Simulation summary

InGaSeTe, sheet, -1.2% biaxial strain in its plane by DFT-LDA -> calculated band gap E_g 0.25 eV
Au in #229 by r²SCAN+rVV10 -> N(E) within ~0.2 eV of E_F 0.271 states/eV per atom, mean Fermi velocity ⟨v_F⟩ 14.72 10⁵ m/s, E − E_fcc 21.76 meV atom⁻¹
TaGe₂ (tantalum germanide) in #70 by GGA-PBEsol -> N(E) within ~0.2 eV of E_F 0.398 states/eV per atom
O₂S in #92 by GGA-PBEsol -> total (electronic + ionic) dielectric constant 5.2
AsNa₂O₆Ta in #148 by HSE06@PBE -> calculated band gap E_g 4.11 eV
As₃Ga₄P in #160, -4.5% uniaxial deformation along [0001], cell otherwise fixed by GGA-PBE -> calculated smallest direct gap 0.439 eV; vs experiment: As3Ga4P (alloy, F-43m): band gap 1.72 eV (film, photoluminescence)
Ga₃AlN₄ (gallium aluminum nitride) in #6 by PBE0@PBE -> calculated smallest direct gap 4.129 eV; vs experiment: Ga3AlN4 (alloy, P63mc): band gap 3.95 eV (film, 106 nm, 300 K, spectroscopic ellipsometry)
BiS₃Sb, atomically thin sheet, biaxially strained in plane by +2.4% by GGA-PBEsol (remark: without LO-TO splitting) -> ω_max(Γ) 259 cm-1
YNbO₄ (yttrium niobium oxide) in #65 by GW (G0W0 from PBE) -> calculated smallest direct gap 3.745 eV; vs experiment: YNbO4 (C2/c): optical gap 4.3 eV (luminescence excitation spectrum)
intermetallic SrNi₃In₃ in #59 by GGA-PBE -> cell volume per atom 19.6 Å³ per atom
Ba₂BiPSr in #123 by r²SCAN (remark: doubtful: it includes the strain energy of another functional's geometry) -> formation energy -1.14 eV per atom
intermetallic MnCoPtNi in #47 by GGA-PBE -> cell volume per atom 12.7 Å³ per atom
NbWTi2O8 in Imm2 by GGA-PBE -> maximum first-shell bond length around titanium 2.055 Å
MgZn₂Se₃ (magnesium zinc selenide) in #71 by GGA-PBEsol -> cell volume per atom 19.0 Å³ per atom
MoReS₄ (molybdenum rhenium sulfide) in #187 by DFT-LDA (remark: doubtful: it includes the strain energy of another functional's geometry) -> formation energy -0.76 eV per atom
GeSe₂Sn in #26, (001) plane strained biaxially by +1% by GGA-PBE -> calculated smallest direct gap 0.895 eV